According to rVV10, Cu₈NbTaTi₂ [#12] (+2% isotropic strain within the (010) plane) has a DOS near EF (about ±0.4 eV) of 0.458 states/eV per atom. According to r2SCAN meta-GGA, WRhO4 [Cmmm] has a formation energy per atom of -1.7 eV per atom. At the GGA-PBEsol level, orthorhombic LaScO3 [Pnma] (-1.2% uniaxial strain along [010]) shows a strain energy of 1.235 meV/atom and an axial stress under uniaxial loading (tensile positive) of -2.552 GPa. At the PET-MAD-S 1.6 (machine-learned potential) level, AlSc₂N₃ [#164] shows a single-crystal elastic constant C44 of 156.4 GPa, a ν_VRH of 0.195, a polycrystalline longitudinal elastic wave velocity vl of 10.05 km s⁻¹, an aggregate shear-wave velocity VS of 6.183 km s⁻¹ and an elastic-constant Debye temperature TD of 934.8 K. According to SCAN, KAsS₂ [#164] has an average volume per atom of 23 Å³ per atom. According to r2SCAN meta-GGA, wurtzite-derived Mg₂PN₃ (remark: without LO-TO splitting) has a highest optical phonon frequency at Γ of 1003 cm^-1. At the vdW-DF-cx level, InNb₄C₂Se [#187] shows a DOS near EF (about ±0.2 eV) of 0.415 states/eV per atom. At the SevenNet-l3i5 (machine-learned potential) level, AlCuTa₂ [#139] shows a single-crystal elastic constant C44 of 74.85 GPa and a ν_VRH of 0.371. At the r2SCAN-L level, Cu₄NbLi [#216] shows a formation energy per atom of 0.1 eV per atom. At the r2SCAN meta-GGA level, Al₃NiPt₂ [#160] (-0.5% isotropic strain within the (112̄0) plane) shows a strain along the (112̄0) plane normal of 0.715 %. According to MACE-MPA-0+D3(BJ) (machine-learned potential), TiCsO₆I [#149] (-1% isotropic strain within the (0001) plane) has an average volume per atom of 18 Å³ per atom. At the AM05 level, Ni3Cu2Pt [C2/m] shows a calculated bandgap energy of 0.0 eV. According to HSE06 hybrid DFT, SnInSb [#156] (cell parameters taken from AuSnSb) (remark: doubtful) has a mean magnitude of the group velocity on the Fermi surface of 10.45 10⁵ m/s. According to PET-OMAD-S (machine-learned potential), SnGeSeTe [R3m] (+3% biaxial strain in the (0001) plane) has an average volume per atom of 27 Å³ per atom. At the HSE06 hybrid DFT level, Ag2ZnGeSe2Te2 [C2] shows a CBM effective mass of 0.09 m₀. According to r2SCAN meta-GGA, Si [#12] (+1% uniaxial deformation along [100]) has a lowest q = 0 optical phonon frequency ν_opt (minus sign if imaginary) of 100.5 cm^-1, a Tr(κL)/3 at 300 K of 63.93 W/m·K and a κl,avg (300 K, no isotope scattering) of 66.61 W/m·K. In experiments on unstrained Si (fcc, Fd-3m), the thermal conductivity is 148 W/(m K) (298 K). At the AM05 level, ZnCu₆Mo [#123] shows a DOS near EF (about ±0.2 eV) of 0.709 states/eV per atom. According to PET-OMAD-S (machine-learned potential), V2C [P-31m] has an average volume per atom of 11 Å³ per atom. Experiment gives V2C (Pbcn) a volume of 10.99 Å³/atom (diffraction). According to GGA-PBEsol, Sb₂O₃ [#43] (remark: doubtful) has a calculated bandgap energy of 3.0 eV. Measurements on Sb2O3 (phase not stated) find a band gap of 4.2 eV. According to PET-MAD-S 1.6 (machine-learned potential), NbSiC [#129] (remark: without LO-TO splitting) has a highest optical phonon frequency at Γ of 813 cm^-1. According to HSE06 hybrid DFT, NbZr₂C₂ [#15] (cell parameters taken from Ta₂NbC₂) has a calculated bandgap energy of 0.0 eV. At the mBEEF level, ZnBeGeTe₄ [#82] shows a formation energy per atom of -0.3 eV per atom. At the PET-MAD-S 1.6 (machine-learned potential) level, FrNa2AsSe4 [I-42m] (remark: without LO-TO splitting) shows a highest optical phonon frequency at Γ of 280 cm^-1. At the MACE-MPA-0 (machine-learned potential) level, Mg₂Pt₂La [#123] shows a formation energy per atom of -0.9 eV per atom. According to DFT-LDA, β-Si3N4 [P63/m] (+1% biaxial strain in the (0001) plane) has an average volume per atom of 10 Å³ per atom. Experimentally, unstrained Si3N4 (P63/m) has a volume of 10.42 Å³/atom (diffraction). At the r2SCAN meta-GGA level, CuPt-type AlInP₂ (P = 6 GPa) shows a volumetric change of -6.414 %. According to r2SCAN meta-GGA, Cu₂RhSc [#123] has a formation energy per atom of -0.5 eV per atom. At the r2SCAN meta-GGA level, MgCN₂ [#62] (P = 6 GPa) shows an a of 10.60 angstrom, a b-axis length of 3.181 angstrom, a lattice parameter c of 4.703 angstrom, a crystallographic density Dx of 2.694 g/cm³, an average nearest-neighbor distance of 1.451 angstrom and a minimum first-shell distance around N of 1.218 angstrom. At the GGA-PBEsol level, LiCsTe [#129] shows a zero-frequency electronic refractive index (directional average) of 2.205 and a double refraction (ne − no) of -0.112. At the r2SCAN meta-GGA level, WAlScO₆ [#149] shows a calculated Eg (direct) of 3.264 eV. At the HSE06 hybrid DFT level, Sn₂HfSe₅Te [#8] (cell parameters taken from HfPt₂Se₅Te) shows a calculated Eg (direct) of 0.762 eV. At the PET-MAD-S 1.6 (machine-learned potential) level, Ca3MgAg2 [P4/mmm] (remark: without LO-TO splitting) shows a highest optical phonon frequency at Γ of 207 cm^-1.